{"compound": "Ag-Cu-Al compound AgCuAl", "space_group": "C2/m, monoclinic", "method": "r2SCAN+rVV10", "average DOS within approximately ±0.2 eV of the Fermi level [states/eV per atom]": 0.228}
{"compound": "cubic SrZrO3", "space_group": "Pm-3m", "method": "SevenNet-l3i5 (machine-learned potential)", "volume [Å^3/atom]": 14.8, "expt.": "SrZrO3 (Pnma): volume = 13.79 Å³/atom (diffraction)"}
{"compound": "anhydrite (CaO₄S)", "space_group": "Cmcm, orthorhombic", "method": "MACE-MPA-0 (machine-learned potential)", "ΔHf [eV atom⁻¹]": -2.38, "expt.": "formation enthalpy = -1432.7 kJ/mol (298 K)"}
{"compound": "Ga3AlSb2As2", "space_group": "P-4m2", "method": "GGA-PBEsol", "volume [Å^3/atom]": 25.8}
{"compound": "GeO₈Si₂Zr", "space_group": "Pm, monoclinic", "method": "r2SCAN+D3(BJ)-ATM", "ΔHf [eV atom⁻¹]": -2.71}
{"compound": "Co-Au compound Co₃Au", "space_group": "Pm3̄m, cubic", "system": "+4.5% uniaxial deformation along [111]", "method": "vdW-DF-C09", "average DOS within approximately ±0.2 eV of the Fermi level [states/eV per atom]": 1.150, "mean Fermi velocity ⟨vF⟩ [10⁵ m/s]": 3.032, "spin polarization around the Fermi energy [%]": -75.99, "highest spin magnetic moment among all atomic sites [Bohr magnetons]": 1.664}
{"compound": "GeNi₄Si₃", "space_group": "Pm, monoclinic", "method": "LDA", "volume [Å^3/atom]": 11.9}
{"compound": "magnesium cadmium telluride MgCd₄Te₅", "space_group": "Imm2, orthorhombic", "system": "(010) in-plane biaxial strain of +1.2%", "method": "MACE-MPA-0 (machine-learned potential)", "volume [Å^3/atom]": 36.9}